First-principles data

At the MACE-MPA-0+D3(BJ) (machine-learned potential) level, 2H-SnS2 (+1% (0001) biaxial strain, out-of-plane dimension fixed) (remark: without LO-TO splitting) shows a maximum zone-center phonon frequency (no LO-TO splitting) of 313 cm^-1. In the lab, unstrained SnS2 (P-3m1) shows a highest zone-centre phonon of 339 cm⁻¹ (single crystal, room-temperature far-infrared reflectivity).
According to SevenNet-0 (machine-learned potential), CaV2As2 (P-3m1, trigonal) (biaxial ε_∥ = +1.5%, (0001) plane) has a cell volume per atom of 19.8 Å³ per atom.